Simulation summary

Crystal	Space group	Case	Method	Volume [Å³/atom]	experiment
Cu₄Ga₄S₃Se₅	No. 156	-	PBE+D3(BJ)	21	-
CdZnS₂	No. 156	-	GGA-PBEsol	22	-
Nb₃Sn	No. 221	ε_biax = -1.5% in the (111) plane	PW91	19	unstrained Nb3Sn (Pm-3n): volume = 18.42 Å³/atom (diffraction)
MnSnBi	No. 69	ε_biax = -2.25% in the (010) plane	LDA	20	-
NiAs-type SnCu	-	uniaxially strained by +0.5% along [0001]	GGA-PBEsol	18	unstrained SnCu (P63/mmc): volume = 19.33 Å³/atom (diffraction)
Zr₂CN	No. 166	ε_biax = +3% in the (0001) plane	PET-OMat-S (machine-learned potential)	13	-
NbCrGe	No. 189	-	PET-MAD-S 1.6 (machine-learned potential)	15	-
IrCo₂Ni	No. 156	-	GGA-PBEsol	12	-
AuAlI4	R-3m	at 1 GPa	PBE+D3(BJ)	30	-
fluorite-type NiSi₂	-	-	SCAN	13	volume = 13.17 Å³/atom (diffraction)
3R-MoSSe	No. 160	at a pressure of 3 GPa	LDA	17	-
In₂GaAlP₄	No. 160	-	SevenNet-l3i5 (machine-learned potential)	24	-
CoZnO₂	No. 8	-	GGA-PBEsol	11	-
MgCdSe₂	No. 186	-	PET-MAD-S 1.6 (machine-learned potential)	28	-
NbPt₂Si₃	No. 26	-	LDA	15	-
PtNi₃Ga₄	No. 146	ε_biax = +1% in the (0001) plane	PET-MAD-S 1.6 (machine-learned potential)	13	-
BaPtP	No. 198	uniaxially strained by +3% along [111]	GGA-PBEsol	23	-
rutile SnO₂	No. 136	ε_biax = -1% in the (110) plane	rigid-ion Morse (force field)	12	unstrained SnO2 (P42/mnm): volume = 11.92 Å³/atom (diffraction)
Si₃GeGa₂	No. 22	-	r²SCAN	17	-
AlP₂N₃	No. 12	-	LDA	12	-
BaYAg₂O₅	No. 123	-	MACE-MPA-0 (machine-learned potential)	15	-
Ca₂NiWO₆	No. 87	-	MACE-MPA-0 (machine-learned potential)	12	Ca2NiWO6 (P21/c): volume = 11.50 Å³/atom (diffraction)
SnGeP2	I-42d	-	GGA-PBE	24	-
TiW₂HfSi₄	No. 25	ε_biax = +2.4% in the (001) plane	LDA	15	-